Simulation summary

With DFT-PBEsol, we obtain for tetragonal Cs2PdH4 (No. 136) (remark: without LO-TO splitting) a maximum zone-center phonon frequency (no LO-TO splitting) of 1866 1/cm.
With DFT (LDA), we obtain for rhombohedral B4AsSb3 (No. 160) a calculated band gap E_g of 0.68 eV.
With DFT-r2SCAN, we obtain for NaCaLaF6 (P3) (-3% biaxial strain in the (0001) plane, other dimensions held) a ⟨d_NN⟩ of 2.264 Å, a shortest Na–neighbor distance in the first coordination shell of 2.227 Å and a distance from Na to its farthest first-shell neighbor of 2.265 Å.
Calculations on trigonal Ge2MgS2Te (No. 156) with DFT-HSE06 yield an enthalpy of formation of -0.46 eV per atom.
Calculations on SrYScTe4 (P2/m) (+2.4% biaxial strain in the (001) plane, other dimensions held) with DFT-HSE06 yield a ⟨d_NN⟩ of 3.056 Å, a shortest Y–neighbor distance in the first coordination shell of 3.061 Å and a distance from Y to its farthest first-shell neighbor of 3.117 Å.
With optB88-vdW, we obtain for rhombohedral tin telluride (No. 166) ((0001) plane strained biaxially by +1.5%, remaining dimensions unchanged) an energy relative to the unstrained structure of 3.740 meV/atom and an average in-plane stress (tensile positive) of 1.075 GPa.
Calculations on orthorhombic Ca2TaNO3 (No. 63) with DFT-PBEsol (remark: doubtful) yield a harmonic average of the effective mass of holes over crystal directions of 0.413 m_0.
With DFT-r2SCAN, we obtain for cubic PtGaGe (No. 216) (constrained to the CoGaGe lattice) a density of states N(E) averaged over approximately E_F ± 0.2 eV of 0.289 states/eV per atom, a mean Fermi velocity ⟨v_F⟩ of 10.16 10⁵ m/s, a directionally averaged bare plasma frequency of 7.874 eV and a ⟨ρλ⟩ (orientational average) of 9.108 10⁻¹⁶ Ω m².
With PBE0, we obtain for T-yttrium niobate ((001) plane strained biaxially by +2.4%, remaining dimensions unchanged) a calculated band gap E_g of 6.18 eV. Experimentally, unstrained YNbO4 (monoclinic fergusonite, C2/c) has a band gap of 4.56 eV (powder, 300 K, diffuse reflectance).
With DFT-r2SCAN, we obtain for trigonal Ga4N3As (No. 156) a unit-cell parameter a of 3.360 Å, a length of lattice vector c of 11.28 Å, a ρ of 5.962 g/cc, a ⟨d_NN⟩ of 2.007 Å, a shortest Ga–neighbor distance in the first coordination shell of 1.941 Å and a distance from Ga to its farthest first-shell neighbor of 2.024 Å.
Calculations on tetragonal MgVPb (No. 129) (pressurized to 4 GPa) with DFT (LDA) yield a calculated band gap E_g of 0.00 eV.
With DFT-r2SCAN, we obtain for rhombohedral ZrSi5N8 (No. 166) (remark: without LO-TO splitting) a maximum zone-center phonon frequency (no LO-TO splitting) of 951 1/cm.
With HISS, we obtain for hexagonal ZrTa2AlC2 (No. 186) a density of states N(E) averaged over approximately E_F ± 0.4 eV of 0.247 states/eV per atom.
Calculations on orthorhombic BeCd4SSe4 (No. 44) with DFT-r2SCAN (remark: without LO-TO splitting) yield a maximum zone-center phonon frequency (no LO-TO splitting) of 467 1/cm.
Calculations on monoclinic Co2AgAl2 (No. 12) with DFT-PBEsol yield a density of states N(E) averaged over approximately E_F ± 0.4 eV of 0.810 states/eV per atom, a spin polarization near the Fermi level of -47.13 % and a largest local spin magnetic moment μ_spin of 1.331 Bohr magnetons.
Calculations on cubic ZrPtZn2 (No. 216) with PET-OMAD-S (machine-learned potential) yield a bulk modulus B_0 of 146 GPa.
Calculations on orthorhombic CaLaIrCu (No. 38) with DFT-PBEsol yield a lowest optical phonon frequency at Γ (imaginary shown as negative) of 87.72 1/cm, an electron-phonon coupling strength λ of 0.277 and an electron mean free path at 300 K of 7.622 nm.
With DFT-HSE06, we obtain for rhombohedral WCo3Si4 (No. 146) a single-crystal elastic constant C33 of 404.9 GPa, a single-crystal elastic constant C44 of 100.3 GPa, a ν_H of 0.285, a longitudinal wave velocity of the polycrystalline aggregate of 6.598 km s⁻¹, a S-wave velocity of the polycrystalline material of 3.616 km s⁻¹ and an elastic Debye temperature θ_D of 527.6 K.
Calculations on monoclinic Ti3NbAl2Ru6 (No. 12) with DFT-PBEsol yield an enthalpy of formation of -0.71 eV per atom.
Calculations on rhombohedral Ga4Al3PAs6 (No. 160) (+3% strain along [0001], no Poisson relaxation) with MVS yield a calculated band gap E_g of 1.96 eV.
Calculations on monoclinic In2SnGeS4 (No. 10) with DFT-PBEsol yield a lowest optical phonon frequency at Γ (imaginary shown as negative) of 61.65 1/cm.
With DFT-HSE06, we obtain for rhombohedral ScGa2Al2N5 (No. 160) (ε_biax = -1% in the (0001) plane) (remark: without LO-TO splitting) a maximum zone-center phonon frequency (no LO-TO splitting) of 825 1/cm.
With DFT-r2SCAN, we obtain for monoclinic GaAlB2P4 (No. 8) an enthalpy of formation of -0.36 eV per atom.
Calculations on SrRh2As2 (I4/mmm) (+2.4% uniaxial strain along [001]) with DFT-r2SCAN yield a density of states N(E) averaged over approximately E_F ± 0.2 eV of 0.561 states/eV per atom, an energy relative to the unstrained structure of 1.673 meV/atom and a uniaxial normal stress (compression negative) of 1.360 GPa.
Calculations on Cu3Si4 (I4/mmm) with DFT-r2SCAN yield an enthalpy of formation of 0.38 eV per atom.
Calculations on rhombohedral Ba2AuAs (No. 166) with DFT (LDA) yield an electron effective mass of 0.21 m_0.
With DFT-PBEsol, we obtain for tetragonal PdAl4Si (No. 141) (remark: without LO-TO splitting) a maximum zone-center phonon frequency (no LO-TO splitting) of 362 1/cm.
With optPBE-vdW, we obtain for trigonal IrSF (No. 156) (remark: without LO-TO splitting) a maximum zone-center phonon frequency (no LO-TO splitting) of 452 1/cm.
Calculations on Cd3Zn5S5Se3 (P3m1) (on the lattice of Mg3Zn5S5Se3) with DFT-r2SCAN yield a calculated minimum direct band gap of 1.701 eV.
Calculations on monoclinic Pd5Sn (No. 5) with AM05 yield a density of states N(E) averaged over approximately E_F ± 0.2 eV of 0.628 states/eV per atom.
With mBEEF, we obtain for tetragonal BeZnS2 (No. 115) (uniaxial strain ε = +3% along [001]) a calculated minimum direct band gap of 4.056 eV.
Calculations on beta-gallium(III) selenide (No. 9) (ε_biax = +1.6% in the (001) plane) with r2SCAN+rVV10 yield an energy relative to the unstrained structure of 3.315 meV/atom and an average in-plane stress (tensile positive) of 1.292 GPa.